Calculated properties

| Compound | Symmetry | Case | measured | Method | Result |
|---|---|---|---|---|---|
| LiBaSb | Pnma | - | - | DFT (PBE) | calculated least direct gap 0.61 eV |
| Rb₄TeBr₂ | R3̄m | - | - | hybrid DFT (HSE06) | calculated least direct gap 2.96 eV |
| Th₉Fe₂As₈ | R3̄m | - | - | DFT (PBE) | density 9.48 g/cm³; energy above competing phases 19 meV/atom; cohesive energy 5.91 eV/atom; states at Fermi level 0.63 per eV per atom |
| RbMn₂SbSe | I4mm | - | - | a learned potential, which relaxed it where DFT didn't | volume, as a learned potential alone relaxes it 28.42 Å³ per atom; formation energy, as a learned potential alone relaxes it -0.657 eV per atom; energy above rivals, as a learned potential alone relaxes it 40 meV per atom |
| Cs₂CrTe₂ | Ibam | - | - | DFT (PBE) | energy of formation -0.65 eV/atom |
| MgAuSb | F4̄3m | - | - | DFT (r2SCAN) | volume 22.6 Å³/atom |
| double perovskite LiLa₂OsO₆ | - | - | - | DFT (r2SCAN) | spin polarisation of a current along its best direction 0.0 %; largest altermagnetic splitting 0.00 eV; mean altermagnetic splitting 0.000 eV; lead of the best altermagnetic order over the best other -2.3 meV per magnetic atom |
| MoCrP | Pnma | - | - | DFT (r2SCAN) | energy of formation -0.42 eV/atom |
| La₃WO₆(BO₃) | P6₃ | - | - | DFT (r2SCAN) | net moment 0.00 μB/atom |
| Fe₇NiN₂ | Amm2 | - | - | DFT (r2SCAN) | density 7.47 g/cm³; energy above competing phases 29 meV/atom; cohesive energy 4.75 eV/atom; states at Fermi level 0.56 per eV per atom |
| Ta₅Al₃B | P6₃/mcm | - | - | DFT (PBE) | net moment 0.00 μB/atom |
| MoSCl₃ | C2/c | - | volume 23.46 Å³/atom (293 K, diffraction) | r2SCAN+D4 | volume 24.0 Å³/atom |
| C₂I | P2/c | - | - | r2SCAN+rVV10 | volume 19.4 Å³/atom |
| Cu2Be | P4122 | no spin | - | DFT (r2SCAN) | calculated band gap 0.00 eV |
| SrMn₂AsF₃ | I4̄m2 | - | - | r2SCAN, by a search for non-collinear orders | net moment with spins free to turn 0.00 μB per formula unit |
| AcMgAgP2 | P3m1 | - | - | DFT (r2SCAN) | net moment 0.00 μB/atom |
| BiXeBr₃ | I4₁32 | - | - | DFT (r2SCAN) | energy of formation -0.68 eV/atom |
| MnFeF₄ | C2/m | - | - | r2SCAN+U | net moment 0.83 μB/atom |
| LuRhIn | Pnma | - | volume 20.16 Å³/atom (diffraction) | DFT (PBE) | volume 20.8 Å³/atom |
| MgOs₂O₆ | P4₂/mnm | - | - | DFT (r2SCAN) | density 8.55 g/cm³; cohesive energy 5.47 eV/atom |
| Ca₃HgN | Cmcm | - | - | DFT (r2SCAN) | density 4.67 g/cm³; energy above competing phases 77 meV/atom; cohesive energy 3.01 eV/atom; states at Fermi level 0.45 per eV per atom |
| VFe₂B₂ | Pmmn | - | - | DFT (r2SCAN) | volume 9.3 Å³/atom |
| BaLu₂F₈ | C2/m | - | - | r2SCAN+U, at the ground state's structure | estimated depth of Eu²⁺'s 5d level below the conduction band 1.01 eV |
| Cs₂NiO₂(O₂) | C2/c | - | - | r2SCAN+U | volume 22.5 Å³/atom |